PET-MAD-S 1.6 (machine-learned potential) predicts that B$_{2}$Al$_{5}$P$_{2}$As$_{5}$ (space group No. 160) has an average volume per atom of 19.6 A^3/atom. PBEsol predicts that Nb$_{3}$Ti$_{3}$C$_{4}$ (space group No. 164) (at 2.5 GPa) has an average volume per atom of 12.3 A^3/atom. Measurements on ZrOS (P213) find a volume of 15.40 Å³/atom (diffraction). MACE-MPA-0 (machine-learned potential) predicts that cubic ZrOS has an average volume per atom of 15.6 A^3/atom. Experimentally, CdO (Fm-3m) has a volume of 12.94 Å³/atom (diffraction). r2SCAN predicts that CdO (space group No. 136) has an average volume per atom of 17.2 A^3/atom. Experimentally, unstrained Cu3SmBa2O7 (Pmmm) has a volume of 13.57 Å³/atom (diffraction). PBEsol predicts that SmBCO (Cu$_{3}$SmBa$_{2}$O$_{7}$) (-3% (001) biaxial strain) has an average volume per atom of 12.6 A^3/atom. PBEsol predicts that LaCa$_{7}$ (space group No. 187) (-3% (0001) biaxial strain) has an average volume per atom of 37.7 A^3/atom. r2SCAN predicts that NbVN$_{2}$ (space group No. 156) (at 10 GPa) has an average volume per atom of 11.0 A^3/atom. PBE gives AlFe$_{2}$BiO$_{6}$ (space group No. 146) (-1.5% (0001) biaxial strain) an average volume per atom of 11.1 A^3/atom.